We ran GGA-PBE on TiVGe2 [Pmm2] (+1.5% shear strain between [001] and [010]) and found that its electronic density of states near the Fermi level (within about 0.2 eV) is 0.671 states/eV per atom, its ⟨vF⟩ is 3.899 10⁵ m/s, its energy difference ΔE with respect to the unstrained lattice is 1.040 meV per atom and its shear stress τ is 1.445 GPa.

We ran PET-MAD-S 1.6+D3(BJ) (machine-learned potential) on Sc2InAl2N5 [R-3m] and found that its elastic tensor component C44 is 149.5 GPa, its VRH Poisson's ratio is 0.218, its longitudinal sound speed in the polycrystalline material is 9.043 km s⁻¹, its transverse acoustic velocity vT in polycrystalline form is 5.433 km s⁻¹ and its ΘD (elastic) is 825.1 K.

We ran PW91 on palladium cobalt silicide (Pd4Co2Si3) [Amm2] (ferromagnetic order) and found that its magnetization M is 0.09 μB/atom.

When indium gallium nitride (InGa2N3) [Cm] (-2% biaxial strain parallel to (100)) is calculated with GGA-PBE, the me* is 0.09 m_0.

When CsKY2Cd2N4 [I-42m] (-0.8% biaxial strain parallel to (001)) is calculated with r2SCAN+rVV10, the me* is 0.25 m_0.

We ran WC on lead zirconium titanium oxide (Pb2ZrTiO6) [Pmm2] (remark: doubtful: it includes the strain energy of another functional's geometry) and found that its heat of formation is -2.54 eV atom⁻¹.

When indium gallium aluminum arsenide (In2Ga2AlAs5) [R3m] (+1% biaxial strain parallel to (0001)) is calculated with GFN1-xTB (tight binding), the V/N is 24.8 A^3/atom.

We ran r²SCAN on Nb2CN [Imm2] and found that its density is 7.984 g/cm^3, its mean nearest-neighbor separation is 2.196 Å, its cell length a is 4.430 Å, its cell parameter along the b axis is 4.435 Å and its unit-cell edge length c is 17.94 Å.

We ran GGA-PBEsol on Hf4S5Se3 [Cm] and found that its heat of formation is -1.49 eV atom⁻¹.

We ran rSCAN on half-Heusler NiZnSb (+1.5% axial strain in the [111] direction) and found that its electronic density of states near the Fermi level (within about 0.2 eV) is 0.353 states/eV per atom and its ⟨vF⟩ is 8.859 10⁵ m/s.

We ran GGA-PBEsol on Ba2AlTaO6 [Fm-3m] (started as C2/m) and found that its calculated bandgap energy is 3.65 eV.

We ran GGA-PBEsol on Zn4SSe2Te [Pmm2] (-2% axial strain in the [100] direction) (remark: doubtful) and found that its harmonic average of the effective mass of holes over crystal directions is 0.236 m_0.

We ran LDA on hafnium tin oxide (HfSnO4) [Cmmm] (-1% axial strain in the [010] direction) (remark: without LO-TO splitting) and found that its top zone-centre optical mode is 792 1/cm.

We ran GGA-PBEsol on copper gallium aluminum oxide (Cu2GaAlO4) [P2/m] and found that its calculated bandgap energy is 1.24 eV. In the lab, CuAl0.5Ga0.5O2 (alloy, R-3m) shows a band gap of 2.84 eV (optical absorption).

We ran GGA-PBEsol on ScNbO4 [P21] and found that its density is 5.192 g/cm^3, its mean nearest-neighbor separation is 2.000 Å, its cell length a is 5.005 Å, its cell parameter along the b axis is 5.046 Å, its unit-cell edge length c is 5.193 Å and its conventional unit-cell parameter β is 100.1 deg.

We ran r2SCAN+rVV10 on TiSn2S3Se3 [P3m1] (+2.4% biaxial strain in the (0001) plane) (remark: doubtful) and found that its me* is 0.44 m_0.

We ran GGA-PBE on yttrium scandium indium nitride (Y2ScInN4) [R3m] and found that its me* is 0.37 m_0.

We ran GGA-PBEsol on cadmium zinc sulfide (Cd2ZnS3) [P3m1] and found that its cell length a is 4.000 Å, its unit-cell edge length c is 9.909 Å, its density is 4.674 g/cm^3 and its mean nearest-neighbor separation is 2.421 Å.

We ran PET-OMAD-S (machine-learned potential) on HfTi3Si3Ge [Pm] and found that its heat of formation is -0.81 eV atom⁻¹.

We ran LDA on ε-InSe (remark: doubtful: the gap is so narrow that the bands may be crossed or inverted) and found that its calculated Eg^dir is 0.069 eV. When it is measured, the band gap is 1.31 eV (4 K, near-band-edge photoluminescence peak).

We ran PET-MAD-S 1.6 (machine-learned potential) on the Ti-Ta-Nb-Ru compound Ti2TaNbRu4 [P4/mmm] ((001) in-plane biaxial strain of +2.4%, no out-of-plane cell relaxation) and found that its energy difference ΔE with respect to the unstrained lattice is 20.28 meV per atom and its average of the two in-plane principal stresses (tension taken as positive) is 8.661 GPa.

When Cs2SiF6 [Fm-3m] (+2% axial strain along [111] at fixed cross-section) is calculated with PBE+D4, the calculated bandgap energy is 7.14 eV.

When SnGeSi4 [Imm2] (+1.5% biaxial strain parallel to (001)) is calculated with PET-MAD-S 1.6 (machine-learned potential), the V/N is 23.2 A^3/atom.

We ran PBE+D3(BJ) on BaSnF4 [P4/nmm] (-0.8% biaxial strain in the (001) plane) and found that its energy difference ΔE with respect to the unstrained lattice is 0.505 meV per atom and its average of the two in-plane principal stresses (tension taken as positive) is -0.549 GPa.

When SnGeS4 [P3m1] is calculated with HSE, the calculated Eg^dir is 1.779 eV.

When monoclinic NiWO4 (-2.4% axial strain in the [001] direction) is calculated with r²SCAN, the me* is 1.12 m_0.

When strontium molybdenum oxide (Sr3Mo2O9) [R-3c] is calculated with PET-MAD-S 1.6 (machine-learned potential), the V/N is 13.2 A^3/atom.

We ran GGA-PBEsol on tantalum niobium vanadium oxide (TaNb2VO10) [Amm2] and found that its heat of formation is -2.61 eV atom⁻¹.

When niobium sulfide (Nb2S5) [I4/mmm] (4 GPa) is calculated with PET-OMat-S (machine-learned potential), the V/N is 31.8 A^3/atom.

When zirconium hafnium oxide (Zr3HfO8) [Pmm2] is calculated with GGA-PBEsol, the density is 7.285 g/cm^3, the mean nearest-neighbor separation is 2.070 Å, the cell length a is 3.579 Å, the cell parameter along the b axis is 7.155 Å, the unit-cell edge length c is 5.165 Å and the Hf-site bond length averaged over the 4 nearest neighbours is 2.062 Å.

When indium sulfide (InS) [Pnnm] (+3.6% biaxial strain parallel to (100)) is calculated with GGA-PBE (remark: without LO-TO splitting), the top zone-centre optical mode is 303 1/cm. When unstrained InS (Pnnm) is measured, the highest zone-centre phonon is 317.6 cm⁻¹ (single crystal, 300 K, Raman scattering).

When ZnSnO2 [P4mm] is calculated with HSE06@PBE, the calculated Eg^dir is 2.487 eV.